{"compound": "Bi4Sb4S6Te5Se", "space_group": "Pm", "method": "PBE+D3(BJ)", "mean atomic volume [A^3/atom]": 28}
{"compound": "BaSrZr2O6", "space_group": "R3m", "method": "PBE+U", "mean atomic volume [A^3/atom]": 15}
{"compound": "orthorhombic Cs2Pb2Cl3I3", "space_group": "Pmmm, no. 47", "method": "MACE-MPA-0 (machine-learned potential)", "mean atomic volume [A^3/atom]": 45}
{"compound": "monoclinic cadmium mercury chloride (Cd2HgCl6)", "space_group": "C2/m, no. 12", "method": "PBE+D3(BJ)", "mean atomic volume [A^3/atom]": 25}
{"compound": "tetragonal RuFe2Ni intermetallic", "space_group": "P4/mmm, no. 123", "method": "PBE", "mean atomic volume [A^3/atom]": 12}
{"compound": "Cu4ZnHgSi2Se8", "space_group": "C2", "method": "PET-OMAD-S (machine-learned potential)", "mean atomic volume [A^3/atom]": 21}
{"compound": "Ge7C", "space_group": "Cm", "method": "SevenNet-l3i5 (machine-learned potential)", "mean atomic volume [A^3/atom]": 21}
{"compound": "trigonal indium aluminum nitride (InAlN2)", "space_group": "P3m1, no. 156", "method": "PET-MAD-S 1.6 (machine-learned potential)", "mean atomic volume [A^3/atom]": 13}
{"compound": "cubic CaHfIrZn intermetallic", "space_group": "F-43m, no. 216", "method": "PBEsol", "mean atomic volume [A^3/atom]": 18}
{"compound": "hexagonal hafnium molybdenum nitride (HfMoN2)", "space_group": "P-6m2, no. 187", "method": "MACE-MPA-0 (machine-learned potential)", "mean atomic volume [A^3/atom]": 11}
{"compound": "wurtzite AlN", "space_group": "P63mc", "method": "MACE-MPA-0 (machine-learned potential)", "mean atomic volume [A^3/atom]": 11, "lab value": "volume = 10.43 Å³/atom (diffraction)"}
{"compound": "monoclinic Hf4AuZn intermetallic", "space_group": "C2/m, no. 12", "method": "PET-OMat-S (machine-learned potential)", "mean atomic volume [A^3/atom]": 20}
{"compound": "Ga2Al2Se3S3", "space_group": "Cm", "method": "PBEsol", "mean atomic volume [A^3/atom]": 20}
{"compound": "HfTiZr3N5", "space_group": "Imm2", "method": "PET-OMat-S (machine-learned potential)", "mean atomic volume [A^3/atom]": 12}
{"compound": "cubic zirconium nitride (Zr3N4)", "space_group": "I-43d, no. 220", "method": "r2SCAN", "mean atomic volume [A^3/atom]": 16}
{"compound": "tetragonal LiLaIn6 intermetallic", "space_group": "P4/mmm, no. 123", "method": "PET-OMat-S (machine-learned potential)", "mean atomic volume [A^3/atom]": 26}
{"compound": "orthorhombic hafnium zirconium vanadium nitride (Hf2ZrVN4)", "space_group": "Cmmm, no. 65", "method": "PBEsol", "mean atomic volume [A^3/atom]": 11}
{"compound": "monoclinic scandium aluminum indium nitride (Sc5AlIn2N8)", "space_group": "P2, no. 3", "method": "PET-MAD-S 1.6+D3(BJ) (machine-learned potential)", "mean atomic volume [A^3/atom]": 11}
{"compound": "cubic Mn8Ru4SiGe3", "space_group": "P-43m, no. 215", "method": "SevenNet-l3i5 (machine-learned potential)", "mean atomic volume [A^3/atom]": 13}
{"compound": "orthorhombic Sn4Ge2HfSiO16", "space_group": "Fmmm, no. 69", "method": "PBE", "mean atomic volume [A^3/atom]": 11}
{"compound": "trigonal Fe2Ni intermetallic", "space_group": "P-3m1, no. 164", "method": "MACE-MPA-0 (machine-learned potential)", "mean atomic volume [A^3/atom]": 12}
{"compound": "trigonal cadmium magnesium telluride (CdMgTe2)", "space_group": "P3m1, no. 156", "method": "SevenNet-l3i5 (machine-learned potential)", "mean atomic volume [A^3/atom]": 36}
{"compound": "monoclinic scandium aluminum nitride (Sc3Al2N5)", "space_group": "C2/m, no. 12", "method": "MACE-MPA-0 (machine-learned potential)", "mean atomic volume [A^3/atom]": 10}
{"compound": "Ge-IV", "method": "PET-MAD-S 1.6 (machine-learned potential)", "mean atomic volume [A^3/atom]": 21, "lab value": "Ge (Fd-3m): volume = 22.63 Å³/atom (diffraction)"}
{"compound": "monoclinic TaNbW2 intermetallic", "space_group": "C2/c, no. 15", "method": "PBE", "mean atomic volume [A^3/atom]": 17}
{"compound": "orthorhombic Ti2N2FBr", "space_group": "Pmm2, no. 25", "method": "SevenNet-0+D3(BJ) (machine-learned potential)", "mean atomic volume [A^3/atom]": 15}
{"compound": "monoclinic tantalum tungsten vanadium oxide (Ta2WVO8)", "space_group": "P2/m, no. 10", "method": "SevenNet-l3i5 (machine-learned potential)", "remark": "doubtful: it relaxed to a cell whose proportions differ from the given one's by over 8%", "mean atomic volume [A^3/atom]": 12}
{"compound": "trigonal RuCo2 intermetallic", "space_group": "P-3m1, no. 164", "method": "PBEsol", "remark": "not the ground state", "mean atomic volume [A^3/atom]": 11}
{"compound": "monoclinic HfTiGe2Si2", "space_group": "C2, no. 5", "method": "PBE", "mean atomic volume [A^3/atom]": 16}
{"compound": "monoclinic niobium molybdenum arsenide (NbMoAs2)", "space_group": "P21/m, no. 11", "method": "PET-MAD-S 1.6 (machine-learned potential)", "mean atomic volume [A^3/atom]": 17}
{"compound": "cubic silver iodide (AgI)", "space_group": "Fm-3m, no. 225", "method": "SevenNet-0 (machine-learned potential)", "mean atomic volume [A^3/atom]": 29, "lab value": "AgI (P6mm): volume = 34.45 Å³/atom (diffraction)"}
{"compound": "B2 AuZn", "space_group": "Pm-3m, no. 221", "method": "PBE", "mean atomic volume [A^3/atom]": 16, "lab value": "volume = 15.48 Å³/atom (diffraction)"}